Computed values

With revPBE, we obtain for m-HfO2 a theoretical smallest direct gap of 4.060 eV. Experimentally, it has a smallest direct gap of 5.61 eV (monoclinic, powder, 300 K, diffuse reflectance).
Calculations on an ultrathin sheet of LuVAs2Cl2 (Pm) (layer count 2) with PBE+D3(BJ) yield a theoretical smallest direct gap of 0.450 eV.
With PBE0@PBE, we obtain for the (110) surface of Cs2Pt3S2Se2 (Fmm2) (5.6 Å thick film) (remark: doubtful: the step to a band edge, which was taken from another method's bands, may not hold here) a theoretical smallest direct gap of 1.767 eV.
With WC, we obtain for the (110) surface of zinc-blende GaN (11.3 Å thick film) a theoretical smallest direct gap of 1.659 eV. Experiment gives bulk GaN (zincblende, F-43m) a band gap of 3.3 eV (0 K).
With DFT-HSE06, we obtain for Mg2CdHg2S2Te3 (Cm) a theoretical smallest direct gap of 1.349 eV.
Calculations on MgSiN2 (P3m1) with HSE06@PBE yield a theoretical smallest direct gap of 3.007 eV. In experiments on MgSiN2 (Pna21), the smallest direct gap is 6.35 eV (film, optical transmittance).
Calculations on Janus SnSSe with HSE06@PBE yield a theoretical smallest direct gap of 1.979 eV.
Calculations on the (110) surface of AlTaO4 (C2/m) (3.6 Å thick film) with HSE06@PBE yield a theoretical smallest direct gap of 5.997 eV.